Simulation summary

In the lab, BaHI (P4/nmm) shows a volume of 30.56 Å³/atom (diffraction). At the DFT-r2SCAN level, barium hydride iodide in P4/nmm shows a mean atomic volume of 29.2 Å³/atom.

At the DFT-HSE06 level, CuAuCs2Se2 in C2/m (remark: doubtful) shows a harmonic mean of the directional hole effective masses of 0.515 m₀.

According to PET-OMat-S (machine-learned potential), Li2WS3 in R-3c has an arithmetic mean of the Voigt and Reuss shear moduli of 57.01 GPa, a Young's modulus (Voigt–Reuss–Hill average) of 138.4 GPa, an elastic modulus C11 of 146.9 GPa, an elastic modulus C12 of 38.24 GPa, an elastic modulus C13 of 50.47 GPa and an elastic modulus C33 of 154.3 GPa.

As measured, Fe2MnSi (Fm-3m) has a saturation moment per atom of 0.55 μB (polycrystal, 3 K, vibrating sample magnetometry). According to WC, Fe2MnSi in P4/mmm has a magnetic moment of 1.35 μB/atom.

At the PET-OMat-S (machine-learned potential) level, CoIrW2 in P4/mmm shows an elastic modulus C44 of 183.0 GPa, a highest Γ-point phonon frequency of the simulation cell of 213.8 cm-1, a ν_VRH of 0.294, a longitudinal wave velocity of the polycrystalline aggregate of 5.133 km/s, an isotropic aggregate VS of 2.771 km/s and a Debye temperature ΘD from the average sound velocity of 380.0 K.

According to DFT-r2SCAN, Hf3Te2Se in R32 has a formation energy per atom of -0.91 eV atom⁻¹.

At the DFT-r2SCAN level, InAg3 in I4/mmm shows a lattice parameter along the a axis of 4.211 Å, a length of lattice vector c of 8.289 Å, a calculated density of 9.907 g cm⁻³, a mean nearest-neighbour (NN) spacing of 2.954 Å and a mean nearest-neighbour (NN) distance of indium for a coordination number of 12 of 2.962 Å.

According to PET-OMat-S (machine-learned potential), SrLaCuSTe2 in Cmcm has a highest Γ-point phonon frequency of the simulation cell of 267.2 cm-1.

According to r2SCAN+rVV10, Ga2CoIr2FeMn2 in P-4m2 has a magnetic moment of 1.40 μB/atom.

At the DFT-r2SCAN level, PbCaLi4P2H2 in C2/m (superlattice with 2/2 periodicity) shows a mean atomic volume of 15.6 Å³/atom.

At the DFT-r2SCAN level, TiZrTe2 in P-6m2 (superlattice with 3/3 periodicity) shows a calculated density of 7.178 g cm⁻³, a mean nearest-neighbour (NN) spacing of 2.854 Å, a lattice parameter along the a axis of 3.743 Å, a length of lattice vector c of 22.56 Å, a mean nearest-neighbour (NN) distance of zirconium for a coordination number of 6 of 2.920 Å and a mean nearest-neighbour (NN) distance of titanium for a coordination number of 6 of 2.810 Å.

At the DFT-r2SCAN level, a sheet of ZrSeHI shows a calculated energy gap of 2.12 eV.